1. W4S5Se3 in Cm, Cm order with 40% unlike pairs: DFT-r2SCAN calculated E<sub>g</sub> (direct) 1.520 eV
2. GeSc<sub>2</sub>SeTe<sub>3</sub> in No. 44: DFT-PBEsol (remark: doubtful: the gap is so narrow that the bands may be crossed or inverted) calculated E<sub>g</sub> (direct) 0.131 eV
3. cubic BaTiO<sub>3</sub> in No. 221: DFT-PBE calculated E<sub>g</sub> (direct) 1.897 eV [lab value: band gap = 3.41 eV (thermal gap from high-temperature equilibrium conductivity (above 600 C), conductivity minimum vs PO2)]
4. ordered Si<sub>0.5</sub>Sn<sub>0.25</sub>Ge<sub>0.25</sub> in No. 157, biaxially strained by -1% in the (0001) plane: PBE0 calculated E<sub>g</sub> (direct) 1.696 eV
5. AlN in P-6m2, started as P-6m2: DFT-HSE06 calculated E<sub>g</sub> (direct) 3.120 eV [lab value: AlN (F-43m): smallest direct gap = 5.93 eV (film, spectroscopic ellipsometry)]
6. calcite-type InBO3 in R-3c, -3% biaxial strain in the (10-10) plane: DFT-r2SCAN calculated E<sub>g</sub> (direct) 4.257 eV
7. berlinite-type BPO<sub>4</sub>: revPBE+D3(BJ) calculated E<sub>g</sub> (direct) 7.463 eV
8. cubic SrTiO<sub>3</sub> in No. 221, biaxially strained by -1.5% in the (111) plane: DFT-r2SCAN calculated E<sub>g</sub> (direct) 2.577 eV [lab value: unstrained SrTiO3 (cubic perovskite, Pm-3m): smallest direct gap = 3.77 eV (single crystal, 300 K, spectroscopic ellipsometry)]
9. YSc<sub>4</sub>N<sub>5</sub> in No. 12: r2SCANh calculated E<sub>g</sub> (direct) 1.802 eV
10. ordered HgBr<sub>0.5</sub>I<sub>0.5</sub> in No. 107, biaxially strained by +2% in the (110) plane: DFT-r2SCAN calculated E<sub>g</sub> (direct) 2.583 eV
11. TlAlSSe in No. 160, biaxially strained by +2.25% in the (0001) plane: optB88-vdW (remark: doubtful: the gap is so narrow that the bands may be crossed or inverted) calculated E<sub>g</sub> (direct) 1.269 eV
12. ordered AlSe<sub>0.625</sub>S<sub>0.375</sub> in No. 6, biaxially strained by +2.4% in the (001) plane: PBE+D3(BJ) calculated E<sub>g</sub> (direct) 1.042 eV
13. ScGaO<sub>3</sub> in No. 194, biaxially strained by -2.4% in the (11-20) plane: DFT-HSE06 calculated E<sub>g</sub> (direct) 5.070 eV
14. BaAl<sub>2</sub>HfO<sub>6</sub> in No. 123: HSE06@PBE calculated E<sub>g</sub> (direct) 4.367 eV
15. cubic BSb: B3LYP calculated E<sub>g</sub> (direct) 4.227 eV
16. B3 BeS, +0.75% uniaxial strain parallel to [001]: WC calculated E<sub>g</sub> (direct) 5.480 eV
17. Ti<sub>3</sub>SiO<sub>8</sub> in No. 12, biaxially strained by -2% in the (001) plane: GW (G0W0@PBE) calculated E<sub>g</sub> (direct) 3.143 eV
18. Mg<sub>2</sub>HfGeO<sub>6</sub> in No. 146: DFT-PBE calculated E<sub>g</sub> (direct) 3.821 eV
19. ordered GaP<sub>0.25</sub>As<sub>0.75</sub> in No. 38: rSCAN calculated E<sub>g</sub> (direct) 0.919 eV [lab value: GaP0.25As0.75 (alloy, F-43m): band gap = 1.72 eV (film, photoluminescence)]
20. ordered Cd<sub>0.25</sub>Hg<sub>0.25</sub>Zn<sub>0.5</sub>S in No. 156: GW (G0W0@PBE) calculated E<sub>g</sub> (direct) 1.230 eV
21. ordered Mg<sub>0.5</sub>Cd<sub>0.5</sub>Te in No. 160: HSE06@PBE calculated E<sub>g</sub> (direct) 1.923 eV
22. MgS<sub>2</sub> in No. 166, under +1.5% shear between [0001] and [1-100]: GW (G0W0@PBE) calculated E<sub>g</sub> (direct) 2.487 eV
23. BAlAsBi in R3m: HSE06@PBE calculated E<sub>g</sub> (direct) 0.892 eV
24. wolframite-type ScTaO4 in P2/c, -1.5% uniaxial strain along [100], other dimensions held: DFT-PBEsol calculated E<sub>g</sub> (direct) 4.074 eV
25. rutile SnO<sub>2</sub> in No. 136, biaxially strained by +1.5% in the (001) plane: HSE06@PBE calculated E<sub>g</sub> (direct) 2.207 eV [lab value: unstrained SnO2 (tetragonal, P42/mnm): band gap = 3.6 eV]
26. ScGe<sub>2</sub>SbTe<sub>5</sub> in No. 156, +1% uniaxial deformation along [11-20], cell otherwise fixed: PBE0 calculated E<sub>g</sub> (direct) 1.270 eV
27. nordenskiöldine (CaB<sub>2</sub>SnO<sub>6</sub>), at a pressure of 12 GPa: DFT-PBE calculated E<sub>g</sub> (direct) 4.739 eV
28. Pb<sub>3</sub>S<sub>2</sub>Se in No. 164, +0.75% uniaxial strain parallel to [11-20]: DFT-PBEsol calculated E<sub>g</sub> (direct) 0.180 eV
29. ScGa<sub>2</sub>N<sub>3</sub> in No. 156: DFT-HSE06 calculated E<sub>g</sub> (direct) 3.073 eV
30. GaBP<sub>2</sub> in No. 156, biaxially strained by -1% in the (0001) plane: HSE06@PBE calculated E<sub>g</sub> (direct) 1.964 eV
31. Ba<sub>2</sub>ScNbO<sub>6</sub> in No. 123: DFT (LDA) calculated E<sub>g</sub> (direct) 0.698 eV
32. YGa<sub>2</sub>N<sub>3</sub> in No. 164, in the unit cell of YSc<sub>2</sub>N<sub>3</sub>: HSE03 calculated E<sub>g</sub> (direct) 1.708 eV